First-principles data

Within r²SCAN, the (210) surface of CoFeSi₂ (space group P2₁) is found to have a specific surface energy of 2.2 J m⁻².
Within r²SCAN, the (001) surface of As₃CsIr₂Ru (space group C2) is found to have a work function φ of 1.5 eV.
C₃HfSn₂Ta₃ (space group P3m1) was studied in r²SCAN+rVV10, where its enthalpy of formation equals -0.6 eV per atom.
GdMg₃Mo₆NO₁₅ (space group P3m1) was studied in r²SCAN+U, where its ρ_calc equals 5.83 g/cm³ and its E_hull (compound itself excluded from the hull) equals 167 meV/atom.
Within r²SCAN, KCdAs (space group P4/nmm) is found to have an atomic volume of 28 Å3/atom.
O₂₇Ru₈Tl₈ (space group P4̄m2) was studied in r²SCAN, where its max. atomic moment equals 1.11 μB, its saturation magnetization equals 0.00 T and its FM stabilisation energy against the most favourable competing order equals -40 meV per magnetic atom.
Cu₂S₃Si (space group Imm2) was studied in HSE, where its enthalpy of formation equals -0.6 eV per atom.
NaMg2BiTe (space group Pnma) was studied in HSE06+D3, where its atomic volume equals 28 Å3/atom.
Within r²SCAN, interstitial H in wolframite-type ScTaO4 (space group P2/c) is found to have a H binding energy (one added atom) of -1.95 eV, a V(host + one H atom) − V(host) of 4.7 Å^3 and a change in total cell magnetisation on addition of one hydrogen atom of 1 μB.
Within r²SCAN+rVV10, Sb₂Sr₉Te₆ (space group P4̄m2) is found to have an atomic volume of 38 Å3/atom.
Within r²SCAN, the (111) surface of Si₂VZr₂ (space group P4/mbm) is found to have a specific surface energy of 2.1 J m⁻².
Bi₂Cu₃LaO₃Se₃ (space group Pmmn) was studied in r²SCAN, where its B_0 equals 83 GPa.
Within r²SCAN+rVV10, the (0001) surface of scandium oxide hydroxide (ScO(OH)) (space group R3̄m) is found to have an IE (semilocal DFT) of 4.35 eV and an E_vac − E_CBM (semilocal DFT) of -0.44 eV.
Within r²SCAN+rVV10, BaBiInS₄SeSr (space group Cmc2₁) is found to have an atomic volume of 27 Å3/atom.
Within r²SCAN, α-Mg2V2O7 (space group P21/c) is found to have an atomic volume of 12 Å3/atom. Experiment gives Mg2V2O7 (P21/c) a volume of 11.74 Å³/atom (diffraction).
CHfIn₇O₃₂V₇ (space group Cm) was studied in GGA-PBEsol, where its G-modulus equals 44 GPa and its Young modulus equals 113 GPa.
As₅Zr₄ (space group R3̄m) was studied in r²SCAN, where its ρ_calc equals 5.93 g/cm³, its cohesive energy of the solid equals 5.18 eV per atom and its density of states at the Fermi level equals 0.242 per eV per atom.
Within r²SCAN, AsInO₆Si (space group C2) is found to have a net spin moment of 0.0 Bohr magnetons per atom.
The (112̄0) surface of wurtzite mercury(II) sulfide (space group P6₃mc) was studied in r²SCAN (remark: on (11−20), next to Hg and S), where its r2SCAN H₂(g) dissociative chemisorption barrier equals 1.2 eV, its transition-state energy E_TS for dissociative adsorption of H₂ (r²SCAN) equals 1.20 eV and its DFT-r2SCAN energy of side-by-side H₂ dissociation products equals 0.46 eV.
Within HSE06+D3, BiSbSe3 (space group Pnma) is found to have a net spin moment of 0.0 Bohr magnetons per atom.
Within r²SCAN+rVV10, CsNi25Sn5Te10 (space group P4/m) is found to have a B_0 of 23 GPa.
Within r²SCAN, CoIr₂ (space group P6₃/mmc) is found to have an enthalpy of formation of 0.0 eV per atom.
Al₆Cu₃Li₃S₁₃SeZn₂ (space group P2) was studied in HSE, where its calculated minimum direct band gap equals 3.08 eV, its calculated fundamental gap including spin–orbit effects equals 3.07 eV, its ρ_calc equals 3.05 g/cm³ and its E_hull (compound itself excluded from the hull) equals 42 meV/atom.
C₃Ca₂ (space group C2/m) was studied in r²SCAN, where its net spin moment equals 0.0 Bohr magnetons per atom.